{"compound": "MnP-type NiSi", "method": "HSEsol", "D(E) averaged from about 0.4 eV below to about 0.4 eV above EF [states/eV per atom]": 0.192}
{"compound": "ε-InSe", "system": "+1.2% biaxial strain in the (0001) plane", "method": "rev-vdW-DF2", "remark": "without LO-TO splitting", "maximum zone-center phonon frequency (no LO-TO splitting) [cm-1]": 213, "experimental value": "unstrained InSe (P-6m2): highest zone-centre phonon = 226 cm⁻¹ (Raman scattering)"}
{"compound": "Cs2PbCl2At2", "space_group": "I4/mmm", "system": "at 1.5 GPa", "method": "r²SCAN", "static εr": 8.9}
{"compound": "Cd2Zn2S3Te", "space_group": "R3m", "system": "-1% biaxial strain in the (0001) plane", "method": "Stillinger-Weber (force field)", "strain energy [meV/atom]": 2.650, "average of the two in-plane principal stresses (tension taken as positive) [GPa]": -1.754}
{"compound": "tantalum carbide (TaC)", "space_group": "P-62m", "method": "GGA-PBEsol", "D(E) averaged from about 0.4 eV below to about 0.4 eV above EF [states/eV per atom]": 0.548}
{"compound": "TiSiO4", "space_group": "I-4m2", "method": "rigid-ion Morse (force field)", "single-crystal elastic constant C44 [GPa]": 112.7, "ν (Hill average)": 0.325, "polycrystalline longitudinal sound velocity [km/s]": 9.496, "S-wave velocity of the polycrystalline material [km/s]": 4.838, "ΘD (elastic) [K]": 744.9}
{"compound": "Fr2NaGaCl5F", "space_group": "I4mm", "system": "+3.6% shear strain between [110] and [001]", "method": "HSE06", "calculated bandgap [eV]": 4.44}
{"compound": "In-La-Zn-Al compound InLa2Zn3Al4", "space_group": "P-4m2", "method": "HSE06", "minimum optical phonon frequency ω_min at the Γ point (imaginary modes negative) [cm-1]": 71.81}
{"compound": "calcium copper oxide (Ca2CuO3)", "space_group": "Immm", "system": "+1% biaxial strain in the (100) plane", "method": "MS0", "calculated bandgap [eV]": 0.00, "experimental value": "unstrained Ca2CuO3 (Immm): band gap = 1.7 eV (electron spectroscopy)"}
{"compound": "rock-salt ZrN", "space_group": "Fm-3m", "system": "+1.5% biaxial strain in the (111) plane", "method": "TM", "D(E) averaged from about 0.2 eV below to about 0.2 eV above EF [states/eV per atom]": 0.336, "Fermi-surface average of vF [10⁵ m/s]": 9.886, "direction-averaged ωp [eV]": 8.586, "ħω_p,ab [eV]": 8.575, "Drude plasma frequency for light polarized along c [eV]": 8.608, "direction-averaged ρλ [10⁻¹⁶ Ω m²]": 6.823, "experimental value": "ZrN (Fm-3m): plasma energy = 7.66 eV (film, 295 K, Drude-Lorentz fit to published optical spectra), plasma energy = 8.07 eV (at room temperature, by spectroscopic ellipsometry, on an epitaxial film), plasma energy = 8.08 eV (film, Drude-Lorentz fit to a published dielectric function)"}
{"compound": "lithium gold lead telluride (LiAuPbTe2)", "space_group": "P2/c", "method": "r²SCAN", "volume [Å³/atom]": 30.0}
{"compound": "barium gold tin germanide (BaAuSnGe2)", "space_group": "I4mm", "method": "WC", "formation energy per atom [eV per atom]": -0.53}